Calculated properties

## TaPt2Si3 (space group Pmc21)
r2SCAN meta-GGA results
volume: 15.3 Å³ per atom

## Cu6SnGe (space group Pmm2), +0.8% uniaxial strain along [010]
GGA-PBE results
density of states within about 0.2 eV of the Fermi level: 0.266 states/eV per atom
energy relative to the unstrained cell: 0.182 meV/atom
uniaxial stress, positive in tension: 0.535 GPa

## YSc₂N₃ (space group P-3m1, #164)
GGA-PBE results
volume: 12.6 Å³ per atom

## TaNbP2 (space group Pm)
PET-OMAD-S (machine-learned potential) results
formation energy: -0.43 eV per atom

## Sr₂RuSnO₆ (space group I4/m, #87), +1% biaxial strain in the (100) plane
BLYP results
remark: not the ground state
density of states within about 0.2 eV of the Fermi level: 0.443 states/eV per atom
spin polarisation near the Fermi level: -99.44 %
largest spin moment on one atom: 1.361 μB

## TiNbO4 (space group Cmmm), +3.38% shear strain between [010] and [001]
GGA-PBE results
mean distance to the nearest neighbour: 2.006 Å
shortest distance from O to its first shell of neighbours: 1.990 Å
longest distance from O to its first shell of neighbours: 2.052 Å

## GeSi5 (space group C2/m)
GFN1-xTB (tight binding) results
volume: 22.4 Å³ per atom

## ScAlN2 (space group R-3m)
PW91 results
calculated smallest direct gap: 2.604 eV

## WC-type hafnium(III) nitride
SevenNet-0 (machine-learned potential) results
bulk modulus: 249 GPa
measured: HfN (Fm-3m): bulk modulus = 260 GPa

## YAg (space group Pm-3m)
r2SCAN meta-GGA results
density of states within about 0.2 eV of the Fermi level: 0.596 states/eV per atom
mean Fermi velocity: 6.012 10⁵ m/s
shear modulus (Hill average): 30.90 GPa
Young's modulus (Hill average): 81.06 GPa
elastic constant C11: 107.1 GPa
elastic constant C12: 54.19 GPa
measured: C11 = 102.4 GPa (300 K, experiment quoted from Morris et al. 2004), C12 = 54 GPa (300 K, experiment quoted from Morris et al. 2004)

## ordered MgSn₀.₅Ge₀.₅O₃ (space group R3, #146)
GGA-PBE results
volume: 10.8 Å³ per atom

## Si₈C₅Ge₃ (space group Pm, #6), at 20 GPa
TPSS results
density of states within about 0.4 eV of the Fermi level: 0.172 states/eV per atom

## cubic perovskite lead metastannate
GGA-PBEsol results
shear modulus (Hill average): 82.73 GPa
Young's modulus (Hill average): 207.5 GPa
elastic constant C11: 256.2 GPa
elastic constant C12: 82.99 GPa
elastic constant C44: 80.24 GPa

## ordered Ga₂.₅Al₀.₅N₂As (space group P3m1, #156)
PET-MAD-S 1.6 (machine-learned potential) results
volume: 14.5 Å³ per atom

## ZrS₂ (zirconium disulphide) (space group P-3m1, #164)
DFT-LDA results
calculated band gap: 0.41 eV
measured: band gap = 1.82 eV

## ordered Al₀.₅In₀.₅N (space group R3m, #160), +2% biaxial strain in the (0001) plane, other dimensions held
GGA-PBEsol results
mean distance to the nearest neighbour: 1.973 Å
shortest distance from In to its first shell of neighbours: 2.121 Å
longest distance from In to its first shell of neighbours: 2.194 Å

## MnFe₃ (space group P-6m2, #187)
r2SCAN meta-GGA results
density of states within about 0.2 eV of the Fermi level: 1.157 states/eV per atom
mean Fermi velocity: 3.267 10⁵ m/s

## B2 SiRu, -0.8% biaxial strain in the (001) plane
GGA-PBEsol results
density of states within about 0.2 eV of the Fermi level: 0.113 states/eV per atom
energy relative to the unstrained cell: 2.985 meV/atom
mean in-plane stress, positive in tension: -4.913 GPa

## ordered Hf₀.₇₅Zr₀.₂₅O₂ (space group Amm2, #38), -0.8% uniaxial strain along [100]
GGA-PBEsol results
energy relative to the unstrained cell: 0.560 meV/atom
uniaxial stress, positive in tension: -1.960 GPa

## PbI₂ (plumbous iodide), 2D form, +2% biaxial strain in its plane
PBE+D3(BJ) results
energy relative to the unstrained cell: 3.027 meV/atom
mean in-plane stress, positive in tension: 0.392 N/m

## SbBN2 (space group P3m1), on the lattice of AlBN2
r2SCAN+rVV10 results
density of states within about 0.4 eV of the Fermi level: 0.111 states/eV per atom

## ordered Ge₀.₅Sn₀.₅As (space group R3m, #160)
PET-OMat-S+D3(BJ) (machine-learned potential) results
formation energy: 0.12 eV per atom

## Ta₅TiC₆ (space group Cmmm, #65)
PET-MAD-S 1.6 (machine-learned potential) results
formation energy: -0.81 eV per atom

## HfWRu₂ (space group Pmmm, #47)
SevenNet-l3i5 (machine-learned potential) results
lowest optical phonon at the zone centre (negative if imaginary): -96.48 cm⁻¹